Simulation summary

Ba2In3MgPd4 (C222, orthorhombic) / PBEsol / electronic density of states near the Fermi level (within about 0.4 eV) 0.532 states/eV per atom
Co2Se2Tl(101) slab (I4/mmm, tetragonal), t_film = 10.9 Å / BEEF-vdW / net magnetic moment μ 0.00 Bohr magnetons per atom
La2NaSe4Tl (P2/m, monoclinic) / PBEsol / lattice parameter along the a axis 7.538 Å / unit cell dimension b 4.349 Å / lattice parameter c 7.661 Å / theoretical density 5.750 g/cm3 / mean nearest-neighbour (NN) spacing 3.036 Å / lattice parameter β (conventional cell) 109.3 degrees
GaPt4Si (P4/mmm, tetragonal) / HISS / electronic density of states near the Fermi level (within about 0.4 eV) 0.124 states/eV per atom
CdZn3S2Se2 (Cm), (010) surface, 4.0 Å film / SOGGA / computed minimum direct band gap 2.446 eV
Rh3W (P63/mmc, hexagonal), niobium incorporated on the rhodium sublattice, 1 out of 18 / LDA / electronic density of states near the Fermi level (within about 0.4 eV) 0.763 states/eV per atom
hcp gold / r²SCAN / atomic volume 17.6 Å^3/atom [experiment: volume = 17.77 Å³/atom (diffraction)]
ordered Sr0.25Ca0.75Mg (P4/mmm, tetragonal), neutral calcium antisite on the strontium site, supercell of 32 atoms / OFR2 / electronic density of states near the Fermi level (within about 0.4 eV) 0.837 states/eV per atom
Ga2Al3As4Sb (Imm2), neutral H interstitial, 30-atom cell, from the pure elements / r²SCAN / formation enthalpy 2.00 eV
O4VZr (P2/c, monoclinic), neutral oxygen vacancy (3-fold site), supercell of 24 atoms / HSE06 / computed HOMO-LUMO energy gap ΔEHL 2.110 eV / net spin magnetisation per cell 6 Bohr magnetons / maximum atom-resolved spin moment 1.857 Bohr magnetons
Ga5HfRu (P4/mmm, tetragonal) / r²SCAN / electronic density of states near the Fermi level (within about 0.4 eV) 0.335 states/eV per atom
Ga2InSb3 (Cc, monoclinic), zinc incorporated on the gallium sublattice (site 1 of 2), 1 out of 12 / MS0 / computed HOMO-LUMO energy gap ΔEHL 0.000 eV
La2O6ScY (R3, rhombohedral) / MACE-MPA-0 (machine-learned potential) / compression modulus 119 GPa
Ta5RhPt4 (P4/mmm), neutral Pt-on-Rh antisite, 40-atom cell / r²SCAN / average outward relaxation of the first-neighbor shell around the defect 0.017 Å / largest host-atom relaxation distance 0.028 Å
Cu5InZn4 (P4/mmm, tetragonal) / r²SCAN / electronic density of states near the Fermi level (within about 0.4 eV) 0.211 states/eV per atom
Ca2CdO3, thin film exposing the (001) face, ≈10-Å-thick layer, film plane {110} in the underlying cubic frame, outermost Ca exchanged for Mg / HSEsol / computed electronic band gap 2.32 eV
Ag2O2Pd(110) slab (C2/m, monoclinic), t_film = 11.3 Å / r²SCAN / electron affinity χ 5.36 eV
Fe2AgS3 (P21/c), (001) surface, 10.6 Å film / r²SCAN / net magnetic moment μ 0.81 Bohr magnetons per atom
GeIn7Sr2 (P-4m2, tetragonal), neutral indium vacancy (site 3 of 5), supercell of 30 atoms / HSE06 / electronic density of states near the Fermi level (within about 0.4 eV) 0.340 states/eV per atom
Co5Cr(010) slab (Cm, monoclinic), t_film = 7.4 Å / PBEsol (remark: doubtful: the cells may be in different spin or electronic states, so their differences needn't come from the stated change) / spin polarization near EF -42.82 % / maximum atom-resolved spin moment 2.781 Bohr magnetons
ordered PtS1.5Se0.5, neutral sulfur vacancy (site 1 of 3) in a sheet, supercell of 36 atoms / HSE06 (remark: doubtful) / ionization potential 5.93 eV
ordered Cs0.5Rb0.5PbBr3 (P4/mmm, tetragonal) / r²SCAN / electron band mass 0.22 m0
CrMnNi4 (Amm2) / PBEsol (remark: doubtful) / formation energy 0.03 eV per atom
Cu2SSe3SnZn (P1, triclinic), bromine incorporated on the sulfur sublattice, 1 out of 4 / SevenNet-l3i5 (machine-learned potential) / energy of substitution 0.26 eV